Simulation summary

monoclinic Nb6As5P (C2) by DFT (PBE) -> volume 17.4 Å³/atom
hexagonal Zn3Cs2N2Te (P6/mmm) by DFT-LDA -> formation energy -0.25 eV/atom
β-GaCo by DFT-LDA -> volume 11.2 Å³/atom; vs experimental value: volume 11.92 Å³/atom (diffraction)
V4GeSn3 (Cm) by r2SCAN+rVV10 -> density of states within about 0.2 eV of the Fermi level 0.839 states/eV per atom
MoSSe, sheet, +2% biaxial strain in its plane by DFT (PBEsol) (remark: without LO-TO splitting) -> highest zone-center phonon frequency 419 cm-1
rhombohedral Al2GaIn4P7 (R3m), uniaxial strain ε = -2% along [0001] by DFT (PBE) -> hole mass (harmonic mean over directions) 0.239 m_e
cinnabar-type CdTe (P3221), on the lattice of HgTe by r2SCAN meta-GGA -> bulk modulus 37 GPa; vs experimental value: unstrained CdTe (phase not stated): bulk modulus 42.4 GPa (298 K, adiabatic, from measured elastic constants)
hexagonal NbScSe4 (P-6m2) by PBE+D3(BJ) -> volume 22.2 Å³/atom
rhombohedral Ge2ZrSnO6 (R3m) by MS2 -> theoretical band gap 2.58 eV
tetragonal Zr2LaNaO6 (P4/mmm), under 9 GPa pressure by DFT (PBE) -> density 5.476 g/cm³
orthorhombic CdHgSeTe (Pmm2), ε_biax = -1.5% in the (010) plane by r2SCAN meta-GGA -> volume 31.8 Å³/atom
hexagonal SiC (P-6m2) by PW91 (remark: doubtful: it includes the strain energy of another functional's geometry) -> formation energy 1.10 eV/atom; vs experimental value: SiC (cubic, beta, F-43m): formation enthalpy -65.3 kJ/mol (298.15 K)
tetragonal SnNbPb2O6 (P4/mmm) by TPSS -> density of states within about 0.2 eV of the Fermi level 0.326 states/eV per atom
hexagonal MoSnSe4 (P-6m2), at the lattice parameters of SnMoS4 by LDA (VWN) -> density of states within about 0.2 eV of the Fermi level 0.405 states/eV per atom
Ge by DFT-LDA -> density of states within about 0.2 eV of the Fermi level 0.013 states/eV per atom
monoclinic Ti3WO8 (C2/m) by AM05 (remark: doubtful: the result may owe much to the strain of another method's geometry) -> spin polarisation near the Fermi level 3.43 %, largest spin moment on one atom 0.090 μB